First-principles data

crystal	space group	system	method	remark	result	lab value
hexagonal MoP	-	P = 6 GPa	DFT-PBE	-	N(E) within ~0.2 eV of E<sub>F</sub> 0.365 states/eV per atom; average Fermi velocity 6.530 10⁵ m/s; isotropically averaged Drude plasma energy 5.676 eV; ab-plane unscreened plasma frequency 5.361 eV; ω<sub>p</sub> ∥ c 6.258 eV; (ρλ)_avg over directions 10.93 10⁻¹⁶ Ω m²	-
Mg3TiB8	P6/mmm	-	PET-OMAD-S (machine-learned potential)	-	Debye temperature (elastic) 1085 K	-
Al1 B1 Ga2 N4	P-42m, no. 111	(001) plane strained biaxially by +0.75%	rev-vdW-DF2	-	strain-induced change in total energy 1.025 meV/atom; mean in-plane stress (negative in compression) 2.530 GPa	-
As4 La1 Sc3	Pm-3m, no. 221	-	DFT-PBEsol	-	ρ 5.329 g/cm3; mean distance to the closest neighbouring atom 2.816 Å; unit-cell parameter a 5.633 Å; average nearest-neighbor distance around Sc (CN = 6) 2.816 Å; average nearest-neighbor distance around La (CN = 6) 2.816 Å	-
NaCl-type BaSe	-	-3% [111] uniaxial strain, lateral dimensions fixed	DFT-PBEsol	-	calculated minimum direct band gap 1.887 eV	unstrained BaSe (NaCl structure, Fm-3m): smallest direct gap = 3.66 eV (2 K, at X)
Mg1 Na1 Sb1	P4/nmm, no. 129	-	PET-OMAD-S (machine-learned potential)	-	G<sub>VRH</sub> 15.32 GPa; aggregate Young's modulus Y (VRH) 38.64 GPa; stiffness matrix element C11 61.38 GPa; stiffness matrix element C12 8.43 GPa; stiffness matrix element C13 13.32 GPa; stiffness matrix element C33 50.58 GPa	-
Ca1 Pt5	P6/mmm, no. 191	-	PW91	-	cell volume per atom 18.6 Å^3/atom	-
β-PbF<sub>2</sub>	-	P = 5 GPa	PET-OMAD-S (machine-learned potential)	-	bulk modulus K 95 GPa	PbF2 (fluorite, Fm-3m) at ambient pressure: bulk modulus = 60.17 GPa (298 K, adiabatic, from single-crystal elastic constants, resonance)
Cd1 Cu1 P1	P6<sub>3</sub>/mmc, no. 194	-	DFT-r2SCAN	-	ρ<sub>0</sub> × λ (∥ c) 20.79 10⁻¹⁶ Ω m²	-
2H-SiC	-	(11-20) plane strained biaxially by +0.8%	r2SCAN+D4	-	cell volume per atom 10.4 Å^3/atom	unstrained SiC (P63mc): volume = 10.34 Å³/atom (diffraction)
Ga1 In1 P1 Sb1	P4mm, no. 99	same cell size and shape as InGaAsSb	DFT-r2SCAN	-	N(E) within ~0.2 eV of E<sub>F</sub> 0.351 states/eV per atom; average Fermi velocity 8.205 10⁵ m/s	-
naquite (FeSi)	-	-	DFT-PBE	-	cell volume per atom 11.0 Å^3/atom	-
β-cristobalite SiO<sub>2</sub>	I-42d, no. 122	-	rev-vdW-DF2	-	cell volume per atom 14.6 Å^3/atom	SiO2 (P3221): volume = 12.56 Å³/atom (298 K, diffraction)
Ag1 In2 Li1 Te4	I-4, no. 82	-	DFT-PBEsol	-	transverse wave speed c<sub>T</sub> in a polycrystalline solid 1.496 km s⁻¹; Debye temperature (elastic) 156.4 K; m<sub>h</sub>* (harmonic average over directions) 0.242 m_e	-
VNbCB	R3m	-	DFT-PBEsol	without LO-TO splitting	highest Γ-point phonon frequency 703 cm⁻¹	-
HfZr3N4	P4/mmm	-	DFT-PBE	-	formation energy -1.76 eV atom⁻¹	-